InS [P63/mmc]
functional: PBE+D3(BJ)
shear modulus (Hill average): 16.26 GPa
Young's modulus (Hill average): 41.29 GPa
elastic constant C11: 74.09 GPa
elastic constant C12: 24.69 GPa
elastic constant C13: 13.33 GPa

rhombohedral TaNb2TiC3 [R3m]
functional: MACE-MPA-0 (machine-learned potential)
elastic constant C44: 5.51 GPa

hexagonal ReMoS2Se2 [P-6m2]
functional: DFT-LDA
density of states within about 0.2 eV of the Fermi level: 0.552 states/eV per atom
largest spin moment on one atom: 0.000 μB

arsenic (As), freestanding sheet
functional: DFT (PBEsol)
ionization potential: 4.00 eV

rhombohedral ordered Hf0.6Zr0.4N [R-3m]
functional: DFT (PBEsol)
density of states within about 0.2 eV of the Fermi level: 0.324 states/eV per atom

gamma-gallium selenide [R3m], -2% equibiaxial strain in (0001)
functional: PBE+D3(BJ)
hole mass (harmonic mean over directions): 0.265 m_e
energy relative to the unstrained cell: 7.411 meV/atom
mean in-plane stress, positive in tension: -2.394 GPa
experimental value: GaSe (phase not stated): hole mass 0.5 m_e (density-of-states, approximate value, p-type, Hall constant)

rhombohedral ordered Mg0.5Hg0.5Te [R3m]
functional: GW (G₀W₀@PBEsol)
calculated smallest direct gap: 0.750 eV

trigonal titanium disulfide (TiS2) [P-3m1], -2.4% equibiaxial strain in (0001)
functional: LDA (VWN)
calculated band gap: 0.00 eV
experimental value: unstrained TiS2 (CdI2 type, P-3m1): band gap 0.3 eV (single crystal)

monoclinic ordered Sn0.375Si0.125Ge0.5 [Cm]
functional: PBE0
remark: doubtful: the k-mesh, or the interpolation on it, may be too coarse
calculated band gap: 0.46 eV

hexagonal ordered Ni2Si0.25Ge0.75 [P-6m2], pressure: 4 GPa
functional: DFT (PBE)
change in volume: -2.108 %

monoclinic Pb9Si7 [Cm]
functional: PET-MAD-S 1.6 (machine-learned potential)
energy of formation: 0.39 eV per atom

triclinic SnSi2GeO8 [P1]
functional: DFT (r2SCAN)
remark: doubtful
hole mass (harmonic mean over directions): 3.286 m_e

rock-salt hafnium carbide, under biaxial strain of +2% in the (001) plane, other dimensions fixed
functional: DFT (PBEsol)
mean distance to the nearest neighbour: 2.302 Å
shortest distance from C to its first shell of neighbours: 2.302 Å
longest distance from C to its first shell of neighbours: 2.349 Å

monoclinic zirconium silicate (ZrSiO4) [P21/c]
functional: SevenNet-l3i5 (machine-learned potential)
energy of formation: -2.82 eV per atom
experimental value: ZrSiO4 (phase not stated): formation enthalpy -484 kcal/mol (298 K)

trigonal Zr10AlSi6Sn [P-31m]
functional: vdW-DF-cx
energy of formation: -0.74 eV per atom

CdHgSSe [P3m1]
functional: PBE0
calculated band gap: 1.13 eV

rhombohedral PbSnSbBi [R3m], pressure: 0.5 GPa
functional: PET-OMat-S (machine-learned potential)
volume: 36.1 Å³ per atom

Na3LiFeO3 [Cc]
functional: PBE+U
energy of formation: -1.65 eV per atom

trigonal ordered Hg0.25Zn0.75S [P3m1], under biaxial strain of +1.5% in the (0001) plane, other dimensions fixed
functional: DFT (PBE)
hole mass (harmonic mean over directions): 0.378 m_e
energy relative to the unstrained cell: 3.933 meV/atom
mean in-plane stress, positive in tension: 2.020 GPa

MgZn2-type ScFe2
functional: DFT-LDA
density of states within about 0.4 eV of the Fermi level: 0.902 states/eV per atom
spin polarisation near the Fermi level: 1.91 %
largest spin moment on one atom: 1.641 μB

cubic TlSrWNbO6 [F-43m]
functional: DFT (PBE)
volume: 13.2 Å³ per atom

Co3Pt2Ni3 [Pm], +4.5% uniaxial strain along [010]
functional: DFT (PBEsol)
longest distance from Co to its first shell of neighbours: 2.697 Å
mean transverse strain: -1.336 %

monoclinic TiRuO4 [P21/c]
functional: MACE-MPA-0 (machine-learned potential)
lowest optical phonon at the zone centre (negative if imaginary): -109.2 cm⁻¹

monoclinic InGaO3 [C2/m]
functional: PET-OMat-S (machine-learned potential)
volume: 12.9 Å³ per atom
experimental value: InGaO3 (P63/mmc): volume 11.42 Å³/atom (diffraction)